Simulation summary

Crystal	Symmetry	System	Functional	Remark	Result	experimental value
tetragonal CaAuCuSi2	I-4m2	lattice fixed to that of CaNiCuSi2	SCAN	-	density of electronic states g(E) within roughly 0.2 eV on either side of the Fermi level 0.248 states/eV per atom	-
titanium(IV) oxide-B	-	-0.5% [010] uniaxial strain	r²SCAN	-	E(ε) − E(0) 0.229 meV/atom; uniaxial stress σ (positive in tension) -1.247 GPa	-
orthorhombic BeZn3SeTe2S	Pmm2	-	r²SCAN+D3(BJ)	-	formation enthalpy -0.68 eV atom⁻¹	-
GaAlSe3	R3c	-	GGA-PBEsol	-	C33 133.2 GPa; C44 24.68 GPa; isotropic Poisson ratio (VRH) 0.321; longitudinal acoustic velocity (polycrystalline average) 4.744 km/s; polycrystalline transverse sound velocity 2.437 km/s; θD^el 295.5 K	-
tetragonal ordered Ir2Ge0.5Si0.5	P4/mmm	-	MACE-MPA-0 (machine-learned potential)	-	average volume per atom 15.6 Å³/atom	-
trigonal SrSnSeO6	P312	-	vdW-DF2	-	softest optical mode frequency at q = 0 (negative if unstable) 114.7 cm-1	-
trigonal CdZn5Se3Te3	P3m1	-	PET-OMAD-S (machine-learned potential)	-	formation enthalpy -0.48 eV atom⁻¹	-
MgHg2Zn3S6	P3m1	-	r²SCAN+D4	-	average volume per atom 21.9 Å³/atom	-
face-centered cubic palladium	-	-	PBEsol+DMFT	-	largest long-lived d-shell local moment in the paramagnetic state 0.135 μB; largest equal-time local magnetic moment of any d shell 0.734 μB; quasiparticle mass enhancement factor m*/mb 1.292	-
orthorhombic FeRu3Ga12	Amm2	-	r²SCAN	-	softest optical mode frequency at q = 0 (negative if unstable) 66.68 cm-1	-
tetragonal CdIn2Se4 (cadmium indium selenide)	I422	-	optB88-vdW	-	formation enthalpy -0.35 eV atom⁻¹	-
SrPb2Bi	P4/mmm	-	vdW-DF-C09	-	average volume per atom 30.9 Å³/atom	-
trigonal ordered SnS0.25Se1.75	P3m1	-	r²SCAN+D3(BJ)	-	orientationally averaged effective hole mass (harmonic average) 0.556 m_e	-
GaS	R-3m	-	rVV10	-	softest optical mode frequency at q = 0 (negative if unstable) 71.06 cm-1; average κL at 300 K 17.25 W m-1 K-1; basal-plane (⊥ c) lattice thermal conductivity at T = 300 K 24.60 W m-1 K-1; lattice thermal conductivity in the c direction at 300 K 2.568 W m-1 K-1; average κL at 300 K (isotopically pure) 18.08 W m-1 K-1	GaS (P63/mmc): thermal conductivity 10 W/(m K) (single crystal, in the basal plane, 295 K, steady-state heat flow)
orthorhombic Pb4O2F2IBr	Cmm2	-	HSE	-	theoretical energy band gap 3.12 eV	-
rhombohedral Al2B5N6P	R3m	(0001) biaxial strain, ε = -1.5%	PET-OMat-S (machine-learned potential)	without LO-TO splitting	highest optical phonon frequency at Γ 1172 cm-1	-
Mo3Bi	Pm-3n	-	WC	-	average volume per atom 17.4 Å³/atom	-
orthorhombic Cd7S4Te3	Imm2	-	HSE	-	ρ_calc 5.245 g/cm3; mean nearest-neighbour (NN) spacing 2.616 Å; unit-cell parameter a 4.367 Å; cell length b 30.57 Å; unit-cell parameter c 6.157 Å; average distance d_avg from Te to the 4 nearest atoms 2.808 Å	-
AgAuBr2Cl2	P-1	-	PET-MAD-S 1.6+D3(BJ) (machine-learned potential)	-	softest optical mode frequency at q = 0 (negative if unstable) 28.01 cm-1	-
orthorhombic CuPS	Pmn2_1	-	r²SCAN-L	-	formation enthalpy -0.14 eV atom⁻¹	-
rhombohedral Zr2WTa3	R-3m	-	PET-OMat-S (machine-learned potential)	-	bulk modulus 153 GPa	-
tetragonal MgHfPt4Zn2	P4/mmm	-	MACE-MPA-0 (machine-learned potential)	without LO-TO splitting	highest optical phonon frequency at Γ 286 cm-1	-
InPd2Cu	Fm-3m	-	GGA-PBEsol	without LO-TO splitting	highest optical phonon frequency at Γ 192 cm-1	-
ZrNi3	Fmmm	-	r²SCAN+rVV10	-	density of electronic states g(E) within roughly 0.4 eV on either side of the Fermi level 0.815 states/eV per atom	-
monoclinic AgGaSTe	Cc	-	r²SCAN	-	me* 0.12 m_e	-
tetragonal ordered PbSe0.25Te0.75	P4/mmm	(110) biaxial strain, ε = +1.5%	GGA-PBEsol	-	E(ε) − E(0) 5.627 meV/atom; average in-plane normal stress (+ tensile, − compressive) 1.783 GPa	-
LuRu2	Fd-3m	-	GGA-PBEsol	-	bulk modulus 197 GPa	-
orthorhombic Nb2CSi	Imm2	-	GGA-PBEsol	-	isotropic shear modulus μ (Hill approximation) 90.04 GPa; E_VRH 240.3 GPa; isotropic Poisson ratio (VRH) 0.334; longitudinal acoustic velocity (polycrystalline average) 7.062 km/s; polycrystalline transverse sound velocity 3.523 km/s; θD^el 501.4 K	-
trigonal AuIn2SnBi	P3m1	-	HSE	-	density of electronic states g(E) within roughly 0.2 eV on either side of the Fermi level 0.405 states/eV per atom	-
tetragonal MgAg2SiSe4	I-42m	+3% [001] uniaxial strain	GGA-PBEsol	-	E(ε) − E(0) 2.052 meV/atom; uniaxial stress σ (positive in tension) 0.928 GPa	-
hexagonal diamond Sn	P63/mmc	-1.5% biaxial strain in the (0001) plane, other dimensions held	HSE	-	theoretical energy band gap 0.00 eV	unstrained Sn (Fd-3m): band gap 0 eV (at an unstated temperature)
CuAu-ordered copper indium disulfide	-	(110) biaxial strain, ε = -1.5%	r²SCAN	-	average volume per atom 21.0 Å³/atom	unstrained CuInS2 (I-42d): volume 21.20 Å³/atom (diffraction)